Simulation summary

| formula | symmetry | functional | result | measured |
|---|---|---|---|---|
| In₂S₅Zn₂ | R3m | r²SCAN | lattice parameter a 3.882 Å; c 45.786 Å | a = 3.85, c = 46.27 Å (diffraction) |
| KClO4 | Pnma | r2SCAN+D4 | static dielectric constant 5.5 | static permittivity = 5.9 (298 K, at 2 MHz) |
| zinc-blende CdTe | F-43m | RPBE | static dielectric constant 13.0 | static permittivity = 10.2 (zincblende, 300 K) |
| benitoite-type BaO₉Si₃Ti | - | revPBE+D3 | K0 111 GPa | bulk modulus = 117.9 GPa (benitoite, low-pressure hexagonal, single crystal, single-crystal X-ray diffraction compression) |
| C14 Fe₂Sc | P6₃/mmc | LDA | net magnetization 0.62 Bohr magnetons per atom | net moment = 0.967 μB/atom (at 4.2 K, by magnetometry) |
| KO₆Te₂Y | Pnma | RPBE | lattice parameter a 14.383 Å; unit cell dimension b 6.110 Å; c 9.273 Å | a = 13.563, b = 5.991, c = 8.56 Å (298 K, diffraction, on the paper's own axes) |
| α-elemental chromium | - | MS2 | V/N 12.1 Å^3/atom | volume = 11.99 Å³/atom (diffraction) |
| orthorhombic copper metagermanate | - | HSE06+D3 | computed band gap Eg 4.02 eV | band gap = 3.5 eV (orthorhombic chain germanate, optical absorption) |